Calculated properties

AlZr<sub>2</sub>Mg (space group P4/mmm)
functional: HSE06
atomic volume: 20 Å³/atom

zinc-blende CdSe, +1.5% axial strain in the [110] direction
functional: r²SCAN
atomic volume: 29 Å³/atom
observed: unstrained CdSe (P63mc): volume = 28.05 Å³/atom (diffraction)

AlHg<sub>2</sub>KS<sub>4</sub> (space group I222), pressure: 1 GPa
functional: mBEEF
atomic volume: 26 Å³/atom

GaAl5P6 (space group Pmm2)
functional: r²SCAN
atomic volume: 20 Å³/atom

Cu<sub>6</sub>ZrSc (space group P4/mmm)
functional: PET-OMat-S (machine-learned potential)
atomic volume: 15 Å³/atom

SnMo<sub>2</sub>C (space group P-6m2)
functional: mBEEF
atomic volume: 14 Å³/atom

γ-Ge<sub>3</sub>N<sub>4</sub>, +1% axial strain in the [001] direction
functional: Hartree-Fock
atomic volume: 10 Å³/atom

TaPtAl (space group F-43m), -2.4% uniaxial strain along [110]
functional: EAM (force field)
atomic volume: 19 Å³/atom

AlSeH (space group P1)
functional: rVV10
atomic volume: 22 Å³/atom

V<sub>2</sub>MgO<sub>2</sub>F<sub>8</sub> (space group C2/m)
functional: r2SCAN+D3(BJ)
atomic volume: 14 Å³/atom

Ga<sub>2</sub>Ti<sub>6</sub>C (space group P4/mmm)
functional: PBEsol
atomic volume: 15 Å³/atom

NiTiGe (space group Pnma)
functional: TM
atomic volume: 14 Å³/atom

BiAgSr (space group P6<sub>3</sub>mc)
functional: PET-OMat-S (machine-learned potential)
atomic volume: 30 Å³/atom
observed: BiAgSr (P63/mmc): volume = 29.10 Å³/atom (diffraction)

HfNbVN3 (space group P312)
functional: PBEsol
atomic volume: 10 Å³/atom

In5AlN6 (space group P31m)
functional: HSE06
atomic volume: 14 Å³/atom

PtMo<sub>3</sub>S<sub>7</sub>Te (space group P3m1)
functional: SCAN+rVV10
atomic volume: 19 Å³/atom